* K2Au2SnS4 (P-1): revPBE+D3 volume per atom 26.1 A^3/atom; vs measured: volume = 26.85 Å³/atom (diffraction)
* skutterudite CoAs₃ (Im3̄, #204): r²SCANh volume per atom 17.1 A^3/atom; vs measured: volume = 17.20 Å³/atom (diffraction)
* MnPS₃ (C2/m, #12): B3LYP (remark: it relaxed far from the starting structure) volume per atom 35.9 A^3/atom
* beta-Nb₃Br₈: RPBE (remark: it relaxed far from the starting structure) volume per atom 34.0 A^3/atom; vs measured: volume = 25.64 Å³/atom (diffraction)
* B33 PtHf (Cmcm, #63): optB88-vdW volume per atom 18.9 A^3/atom; vs measured: PtHf (Pm-3m): volume = 16.85 Å³/atom (diffraction)
* hcp Mg (P6₃/mmc, #194): optB88-vdW volume per atom 22.8 A^3/atom; vs measured: volume = 23.24 Å³/atom (diffraction)
* MoAg₂O₄ (Fd3̄m, #227): SCAN volume per atom 14.2 A^3/atom; vs measured: volume = 14.45 Å³/atom (298 K, diffraction)
* antifluorite Li₂Se: HSEsol volume per atom 17.4 A^3/atom; vs measured: volume = 18.05 Å³/atom (diffraction)
* elpasolite BiAgCs₂Cl₆: r²SCAN-L volume per atom 31.6 A^3/atom; vs measured: volume = 31.43 Å³/atom (293 K, diffraction)
* Ni₂YB₂C (I4/mmm, #139): BEEF-vdW volume per atom 11.0 A^3/atom
* Ag₃Ba₄Ge₂₀ (Pm3̄n, #223): r²SCAN+D4 volume per atom 24.0 A^3/atom; vs measured: volume = 23.59 Å³/atom (diffraction)
* ordered Ba₀.₅Sr₀.₅TiO₃ (Fm3̄m, #225): B3LYP volume per atom 12.6 A^3/atom
* α-BeSO₄: vdW-DF2 volume per atom 12.1 A^3/atom; vs measured: volume = 11.59 Å³/atom (diffraction)
* CoGa2O4 (Imma): revTPSS volume per atom 10.4 A^3/atom
* Cs (Fm-3m): PBEsol volume per atom 109.0 A^3/atom; vs measured: Cs (Im-3m): volume = 110.45 Å³/atom (5 K, diffraction)
* niggliite (SnPt): PET-OMat (a learned potential that was trained on PBE), at its own relaxed structure and not DFT's volume per atom 20.8 A^3/atom; vs measured: volume = 19.91 Å³/atom (diffraction)
* FeB-type MnB (Pnma, #62): PET-OMat (a learned potential that was trained on PBE), at its own relaxed structure and not DFT's volume per atom 8.4 A^3/atom; vs measured: volume = 8.58 Å³/atom (diffraction)
* AuCdCsS₂ (Cmme, #67): r²SCAN+D3 volume per atom 27.8 A^3/atom; vs measured: volume = 27.93 Å³/atom (diffraction)
* δ-Er₂S₃: HSE06 volume per atom 23.1 A^3/atom; vs measured: volume = 22.95 Å³/atom (diffraction)
* monoclinic Ga₂S₃ (Cc, #9): HSEsol volume per atom 21.3 A^3/atom; vs measured: volume = 21.34 Å³/atom (294 K, diffraction)
* C15 Zn₂Zr: LDA volume per atom 15.5 A^3/atom; vs measured: volume = 16.86 Å³/atom (diffraction)
* spessartine (Al₂Mn₃Si₃O₁₂): r²SCANh volume per atom 9.7 A^3/atom; vs measured: volume = 9.81 Å³/atom (348 K, diffraction)
* zincochromite (Cr₂ZnO₄): r²SCAN volume per atom 10.3 A^3/atom; vs measured: volume = 10.32 Å³/atom (298 K, diffraction)
* Bi₂Sr₂O₅ (Pnma, #62): vdW-DF3-opt2 volume per atom 18.8 A^3/atom